Calculated properties

| Formula | Space group | Case | Theory | Volume [A^3/atom] | lab value |
|---|---|---|---|---|---|
| Cd2MgSe3 | I-4m2 | - | PBEsol | 27.5 | - |
| Ag3Pt | Pm-3m | - | PBEsol | 16.1 | - |
| hcp Mg | P63/mmc | at 6 GPa | r2SCAN | 20.0 | Mg (P63/mmc) at ambient pressure: volume = 23.24 Å³/atom (diffraction) |
| hcp Cd | - | - | PBEsol | 20.9 | volume = 21.59 Å³/atom (diffraction) |
| alpha-Pt2Si | - | uniaxial strain ε = +0.75% along [100] | vdW-DF-C09 | 15.6 | unstrained Pt2Si (I4/mmm): volume = 15.49 Å³/atom (diffraction) |
| SnAg2 | Fm-3m | - | MACE-MPA-0 (machine-learned potential) | 23.6 | - |
| B4 ZnO | - | at 12 GPa | PBE+D3 | 11.4 | ZnO (P63mc) at ambient pressure: volume = 11.90 Å³/atom (298 K, diffraction) |
| GaBP2 | P-4m2 | - | LDA | 15.4 | - |